crystal & symmetry & case & theory & calculated electronic band gap [eV] & expt. \\
\hline
WTa$_3$B$_3$C & Cmcm & - & PBE & 0.00 & - \\
rubidium arsenide RbAs & P2$_1$2$_1$2$_1$ & - & an optimally tuned hybrid with spin-orbit coupling & 1.60 & - \\
Si$_2$N$_3$H & Cmc2$_1$ & - & DD-r2SCANH & 7.83 & - \\
Ce-Mg-Ni-In compound CeMg$_7$NiIn & Immm & - & r2SCAN & 0.00 & - \\
NbTeBr3 & P-1 & - & HSE06 & 1.73 & - \\
barium hafnium titanium oxide Ba$_2$HfTiO$_6$ & P4mm & - & HSE06 & 4.05 & BaHf0.5Ti0.5O3 (alloy, amorphous): optical gap = 4.6 eV (film, direct allowed transition fit, spectroscopic ellipsometry) \\
rubidium lithium selenide RbLiSe & P4/nmm & - & HSE06 & 3.37 & - \\
Zn3TaO3F5 & Pmm2 & - & HSE06 & 5.16 & - \\
Ca$_2$H$_{13}$B$_3$ & C2 & - & HSE06 & 5.32 & - \\
LuAlO3 & Imma & - & DD-r2SCANH with spin-orbit coupling & 7.50 & - \\
sodium calcium bismuth chloride NaCaBiCl$_6$ & Imm2 & - & r2SCAN+rVV10 & 3.59 & - \\
Li$_3$AsO$_4$ & I-42m & - & HSE06 & 6.49 & - \\
Na$_5$LiO$_6$ & R3m & - & HSE06 & 3.42 & - \\
barium iron oxide Ba$_2$Fe$_2$O$_5$ & I4/mmm & - & r2SCAN+rVV10 & 0.79 & - \\
MnCoTeO$_6$ & P4$_2$nm & - & r2SCAN+U & 0.51 & - \\
BiB$_2$AsO$_6$ & R3 & - & HSE06 & 5.02 & - \\
ordered Zr$_{2.5}$Ti$_{0.5}$O & P222$_1$ & - & PBEsol & 0.00 & - \\
PbFCl-type BaBrF & - & - & r2SCAN & 5.41 & optical gap = 7.6 eV (excitation spectrum threshold) \\
KP$_3$O$_8$ & P-3 & - & HSE06 & 7.30 & - \\
Na$_3$SeS$_2$ & P-62m & - & HSE06 & 1.34 & - \\
Cd$_3$SbI$_3$ & Pmm2 & - & r2SCAN+rVV10 & 1.14 & - \\
zinc manganese chromium oxide ZnMnCrO$_4$ & C2/c & - & r2SCAN & 0.97 & - \\
scheelite-type ReAgO$_4$ & - & - & evGW0 & 4.45 & - \\
AuS2At & C2/m & - & HSE06 & 0.14 & - \\
potassium silver iodide K$_2$AgI & R-3m & - & r2SCAN+rVV10 & 1.70 & - \\
zinc hafnium nitride ZnHfN$_2$ & P3m1 & - & HSE06 & 3.36 & - \\
yttrium copper sulfide YCuS$_2$ & Pnma & - & HSE06 & 2.66 & - \\
lanthanum silver tin sulfide (La3AgSnS7) & P6_3 & - & DD-r2SCANH with spin-orbit coupling & 3.24 & - \\
cesium tantalum bromide Cs$_2$TaBr$_6$ & Fm-3m & - & r2SCAN+rVV10 & 0.32 & - \\
Ta-Zn compound TaZn & Pm-3m & - & r2SCAN & 0.00 & - \\
orthorhombic TlI & - & start: r²SCAN & GW (G0W0 from r2SCAN) & 3.26 & band gap = 2.79 eV \\
Cu2GaAlSe4 & I-4 & - & HSE06 & 1.83 & CuAl0.5Ga0.5Se2 (alloy): band gap = 2.21 eV (single crystal, 10 K, from A exciton series, wavelength-modulated reflectivity) \\